Computed values

According to r²SCAN, Ca2IP in R-3m has a volume of 29.7 Å³/atom. In the lab, it shows a volume of 29.75 Å³/atom (diffraction).

According to HSE06+D3, germanium diarsenide in Pbam has a volume of 22.1 Å³/atom.

At the r2SCAN+rVV10 level, ordered Mg0.6Cd0.4Te in R3m shows a volume of 33.9 Å³/atom.

According to r²SCAN, CuK2NbSe4 in Fddd has a volume of 29.5 Å³/atom.

According to r²SCAN, Ba2S6U in P42/nmc has a volume of 26.4 Å³/atom. In experiments on it, the volume is 25.62 Å³/atom (100 K, diffraction).

According to GGA-PBEsol, MgS2Y4 in Cmcm has a volume of 24.7 Å³/atom.

According to GGA-PBEsol, AsTe3Y4 in Cmmm has a volume of 27.1 Å³/atom.

At the r²SCAN level, Cu9Ni2Y3 in Immm shows a volume of 15.2 Å³/atom.

At the r²SCAN level, elemental barium in Im-3m (spin-unpolarized) shows a volume of 65.1 Å³/atom. Measurements on Ba (Im-3m) find a volume of 62.50 Å³/atom (5 K, diffraction).

At the r²SCAN level, C2HfN4Zr5 in C2/m (spin-unpolarized) shows a volume of 12.3 Å³/atom.

At the r²SCAN level, ScTi2N in Cmmm shows a volume of 15.1 Å³/atom.

According to r²SCAN, Ca24MnRu5O36 in P-3 has a volume of 12.6 Å³/atom.

According to r²SCAN, N2Sc3Tl in P63/mmc has a volume of 15.2 Å³/atom.

According to r²SCAN, NiO28P7Zr4 in P1 has a volume of 15.2 Å³/atom.

At the r²SCAN level, La2Ga2Se in R-3m shows a volume of 26.0 Å³/atom.

At the r2SCAN+rVV10 level, hexagonal GST147 (spin-unpolarized) shows a volume of 31.7 Å³/atom.

According to r²SCAN, AsC54Ti26Zr27 in P-1 has a volume of 11.6 Å³/atom.

At the r²SCAN level, Li4TiO4 in Cmcm shows a volume of 9.9 Å³/atom.

According to r²SCAN, AlCoGa in Pmmm has a volume of 14.6 Å³/atom.

At the r2SCAN+rVV10 level, GeHfTe in P4/nmm (spin-unpolarized) shows a volume of 22.9 Å³/atom. In experiments on GeHfTe (P4/nmm), the volume is 21.22 Å³/atom (diffraction).

At the HSE06+D3 level, titanium trisulphide in P21/m shows a volume of 17.3 Å³/atom. In the lab, TiS3 (P21/m) shows a volume of 18.12 Å³/atom (293 K, diffraction).

At the r²SCAN level, Bi16TaNb15O64 in P1 shows a volume of 13.9 Å³/atom.

According to r²SCAN, Ag2Ba2Sn in C2/c has a volume of 30.9 Å³/atom.

At the r²SCAN level, Au2NbTa2 in I4/mmm shows a volume of 17.6 Å³/atom.

At the r2SCANh level, O8Se8SnZr7 in R3 shows a volume of 16.8 Å³/atom.

At the r2SCAN+rVV10 level, Ba2O6TeZn in C2/m shows a volume of 13.9 Å³/atom.

According to r²SCAN, Ac3CoO6 in Cmc21 has a volume of 17.4 Å³/atom.

According to r2SCAN+rVV10, Nb3Sb3Te4 in I-42m has a volume of 23.9 Å³/atom.

At the r²SCAN level, GaO3Si in P-31m shows a volume of 11.5 Å³/atom.

According to r²SCAN, K2Ag4In3 in C2/m has a volume of 29.4 Å³/atom.

At the r²SCAN level, Hf7Mg16O32Tc in C2/m shows a volume of 12.7 Å³/atom.

According to r²SCAN, Au3Ho3Sb4 in I-43d has a volume of 24.0 Å³/atom.